Computed values

formula; space group; system; method; mean atomic volume [Å3/atom]; observed
LaCdIn2Al4; P4/mmm, No. 123; +1.5% [110] uniaxial strain; mBEEF; 23.1; -
silicon(IV) oxide; C2/m, No. 12; -; GGA-PBEsol; 19.1; volume 18.37 Å³/atom (diffraction)
BaSeCl; C2/m, No. 12; -; r²SCAN; 31.2; -
lanthanum orthotantalate; Cmc2_1, No. 36; +3% [100] uniaxial strain; r²SCAN; 13.9; unstrained LaTaO4 (Cmc21): volume 13.61 Å³/atom (diffraction)
VAlO3; P6_3/mmc, No. 194; ferromagnetic alignment; LDA; 9.4; -
Zr2CoGe2; C2/m, No. 12; pressure: 15 GPa; MACE-MPA-0 (machine-learned potential); 15.7; -
USn; Pm-3m, No. 221; -; HSE06; 26.6; -
WC2; R-3m; -; PET-OMat-S (machine-learned potential); 8.7; -